Calculated properties

Cu2InRh (P4/mmm) | DFT (r2SCAN) | resistivity times mean free path, ρλ (in the basal plane): 14.18 10⁻¹⁶ Ω m² | resistivity times mean free path, ρλ (along c): 24.68 10⁻¹⁶ Ω m²
CuMgRuSc (F-43m) | DFT (PBEsol) | elastic constant C44: 65.20 GPa | Drude plasma energy (mean over directions): 2.993 eV | resistivity times mean free path, ρλ (mean over directions): 27.91 10⁻¹⁶ Ω m² | Poisson's ratio (Hill average): 0.343 | longitudinal speed of sound in a polycrystal: 5.194 km/s | transverse speed of sound in a polycrystal: 2.538 km/s
AlAuPt2 (P4/mmm) | optB88-vdW | bulk modulus: 195 GPa
C3Mo2W (Amm2) | HSE12s | density of states within about 0.2 eV of the Fermi level: 0.145 states/eV per atom
AsNb2 (I4/mmm) | PET-OMat-S (machine-learned potential) (remark: without LO-TO splitting) | top optical phonon: 282 cm-1
Pb5Se3Te2 (R3m) | DFT (r2SCAN) | volume: 41 Å³/atom
HfO2 (Pmn21) | HISS+SOC (remark: doubtful: the k-points may have missed a band edge, or a crossing of bands) | theoretical smallest direct gap: 6.534 eV; vs experimental value: HfO2 (monoclinic, P21/c): smallest direct gap = 5.61 eV (powder, 300 K, diffuse reflectance)
scheelite SrWO4 (I41/a), +1.5% uniaxial strain along [110], other dimensions held | HISS | theoretical band gap: 6.8 eV